compound; space group; case; measured; method; remark; result
trigonal ZrW2Mo2C5; No. 156; on the lattice of TaW2Mo2C5; -; DFT (PBEsol); -; "phonon resistivity ρ_ph perpendicular to c at T = 300 K 16.67 μΩ cm; c-axis electron-phonon resistivity at 300 K 55.75 μΩ cm; electron-phonon coupling strength λ 0.406; average distance an electron travels between collisions at 300 K 8.960 nm"
orthorhombic CuAlSTe; No. 24; -; -; PBEsol+D3; -; harmonic average of the effective mass of holes over crystal directions 0.358 mₑ
La2Co2PbSi; P4mm; -; -; DFT (PBEsol); -; "elastic stiffness constant C13 44.11 GPa; elastic stiffness constant C33 93.41 GPa; elastic stiffness constant C44 12.55 GPa; largest local magnetic moment (spin contribution) 0.572 Bohr magnetons; ν_H 0.325; longitudinal sound velocity v_l (polycrystalline) 3.513 km s⁻¹"
triclinic In2IClBr4; No. 1; -; -; HSE06+BSE; -; exciton binding energy (lowest direct state) 1.102 eV
trigonal GeBi4Te7; No. 164; -1% biaxial strain in the (0001) plane; -; r2SCAN+rVV10; -; average volume per atom 33.2 Å^3/atom
trigonal Sr3Ga3Ge2SbO14; No. 150; -1.5% biaxial strain in the (0001) plane; -; SevenNet-l3i5 (machine-learned potential); -; average volume per atom 13.8 Å^3/atom
tetragonal TiTa5Pt2; No. 115; -; -; DFT (PBEsol); -; "DOS near E_F (about ±0.2 eV) 0.747 states/eV per atom; modulus of rigidity (Hill average) 112.8 GPa; VRH-averaged elastic modulus E 291.7 GPa; elastic stiffness constant C11 461.3 GPa; elastic stiffness constant C12 125.5 GPa; elastic stiffness constant C13 123.4 GPa"
PbCO2Cl; C2/m; +2% biaxial strain in the (010) plane, other dimensions held; -; MN15; -; calculated band gap 6.23 eV
monoclinic MgNb2O6; No. 12; on the lattice of MgV2O6; unstrained MgNb2O6 (Pbcn): optical gap 4.2 eV (single crystal, 15 K, optical absorption edge); HISS+SOC; -; calculated E_g^dir 6.643 eV
ZrSnTe4; P3m1; -; -; HSE06+D3(BJ); without LO-TO splitting; highest-frequency Γ mode without LO–TO splitting 229 cm^-1
MgZnSeTe; R3m; +0.8% biaxial strain in the (0001) plane; -; DFT (PBEsol); without LO-TO splitting; highest-frequency Γ mode without LO–TO splitting 267 cm^-1
SrAg2S2; I4/mmm; -; -; HSE06 hybrid DFT; -; "mass density 5.671 g/cc; mean nearest-neighbor separation 2.795 Å; a-axis length 3.979 Å; cell length c 13.59 Å; mean distance between the sulfur site and the 4 closest atoms 2.686 Å"
trigonal MgZn2S2Te; No. 156; on the lattice of CdZn2S2Te; -; HSE06 hybrid DFT; -; calculated band gap 1.42 eV
tetragonal Pd4CuAl3; No. 123; -; -; DFT (PBEsol); -; DOS near E_F (about ±0.2 eV) 0.360 states/eV per atom
monoclinic Se2S; No. 5; -; -; MACE-MPA-0+D3(BJ) (machine-learned potential); -; average volume per atom 27.8 Å^3/atom
trigonal BeZn3S4; No. 156; -; -; r2SCANh; -; calculated E_g^dir 3.886 eV